Simulation summary

Q: What does DFT (LDA) give for ZrCo5 in F-43m, No. 216 (-3.6% uniaxial strain along [111], other dimensions held)?
A: The electronic density of states near the Fermi level (within about 0.2 eV) is 1.425 states/eV per atom, the spin polarization near E_F is -61.26 %, the maximum local spin moment is 1.610 μ_B, the magnetocrystalline anisotropy energy (MAE, easy axis positive) is -0.030 meV/atom, the magneto-crystalline anisotropy energy (MAE) per volume (positive values favour an easy axis) is -0.428 MJ/m³ and the orbital contribution to the magnetic moment of the most magnetic element is 0.067 μ_B.

Task: estimate the SOGGA result for ReTi2S2Se4 in P3m1, No. 156.
Answer: electronic density of states near the Fermi level (within about 0.2 eV) 0.406 states/eV per atom

Q: What does SevenNet-0 (machine-learned potential) give for CdCr2SnO6 in R3, No. 146?
A: The average volume per atom is 11.7 Å^3/atom.

Q: What does DFT-PBEsol give for SnGe3S2TeSe in Cm, No. 8 (at 1.5 GPa)?
A: The average volume per atom is 22.0 Å^3/atom.

Task: estimate the DFT (LDA) result for Ba2RuHgN in P4/mmm.
Answer: bulk modulus K 77 GPa

Task: estimate the DFT-PBEsol result for CaCuBi in P4/nmm, No. 129.
Answer: heat of formation -0.48 eV per atom

Q: What does hybrid DFT (HSE06) give for SnSTe in F-43m (remark: doubtful)?
A: The calculated direct gap E_g,dir is 0.483 eV.

Task: estimate the PBE0 result for HfOI2 in R3m, No. 160.
Answer: calculated direct gap E_g,dir 2.525 eV and median ħω of optical transitions 6.814 eV

Task: estimate the WC result for chalcopyrite AgAlSe2 in I-42d, No. 122 (+1% uniaxial strain along [001]).
Answer: average volume per atom 24.2 Å^3/atom
As measured, unstrained AgAlSe2 (I-42d) has a volume of 23.83 Å³/atom (diffraction).

Task: estimate the PET-OMat-S (machine-learned potential) result for ThPb in R-3m.
Answer: average volume per atom 30.5 Å^3/atom
In experiments on ThPb (I41/amd), the volume is 29.15 Å³/atom (diffraction).

Task: estimate the hybrid DFT (HSE06) result for Ni5AgIn9 in P31m, No. 157 (+2% biaxial strain in the (0001) plane).
Answer: calculated band gap 0.00 eV

Task: estimate the TM result for RbMgLiTe2 in I-4m2, No. 119.
Answer: average volume per atom 30.9 Å^3/atom

Task: estimate the LAK result for SrCaFeSnO6 in F-43m, No. 216.
Answer: reflectivity at 589 nm 11.21 %, 589 nm refractive index 1.751, extinction coefficient κ (λ = 589 nm) 0.566, 193 nm refractive index 2.167 and extinction coefficient κ (λ = 193 nm) 0.575

Task: estimate the HSE06+BSE result for CsCl-type SrTe in Pm-3m, No. 221 (at 1 GPa).
Answer: median ħω of optical transitions 4.324 eV

Task: estimate the DFT (r2SCAN) result for CaF2 in Fm-3m (+0.5% uniaxial strain along [111]).
Answer: m_e* 0.56 mₑ

Q: What does PBEsol+D3(BJ) give for In3GaS4 in Cm, No. 8?
A: The calculated band gap is 0.75 eV.

Task: estimate the DFT (LDA) result for C8H6N2S6 in P21/c (at 1 GPa).
Answer: calculated band gap 0.39 eV

Q: What does hybrid DFT (HSE06) give for Fe6O in P-31m, No. 162?
A: The electronic density of states near the Fermi level (within about 0.2 eV) is 0.337 states/eV per atom, the spin polarization near E_F is -42.87 % and the maximum local spin moment is 3.166 μ_B.

Q: What does rev-vdW-DF2 give for Mo2VS4Se2 in P3m1, No. 156?
A: The electronic density of states near the Fermi level (within about 0.2 eV) is 0.200 states/eV per atom, the spin polarization near E_F is 7.35 % and the maximum local spin moment is 0.727 μ_B.

Task: estimate the hybrid DFT (HSE06) result for Fe2Co2Cu5Au3 in Cm (on the lattice of Fe2Co2Ni5Au3).
Answer: magnetization M 0.86 μ_B/atom

Task: estimate the DFT (LDA) result for Ag2Sn3 in P63/mmc, No. 194.
Answer: electronic density of states near the Fermi level (within about 0.2 eV) 0.440 states/eV per atom

Q: What does hybrid DFT (HSE06) give for Ta5Nb3 in Im-3m, No. 229?
A: The lowest ω_opt(Γ) (< 0 if imaginary) is 98.68 cm^-1.

Task: estimate the DFT (r2SCAN) result for Lu2Pt in Pnma, No. 62.
Answer: heat of formation -1.07 eV per atom

Q: What does DFT-PBEsol give for CrPt4AuP in P4/mmm, No. 123 (on the lattice of CrPt4CoP)?
A: The C13 is 259.6 GPa, the C33 is 459.8 GPa, the C44 is 81.09 GPa, the maximum local spin moment is 3.213 μ_B, the Voigt-Reuss-Hill Poisson ratio ν_VRH is 0.377 and the polycrystalline longitudinal sound velocity is 4.971 km s⁻¹.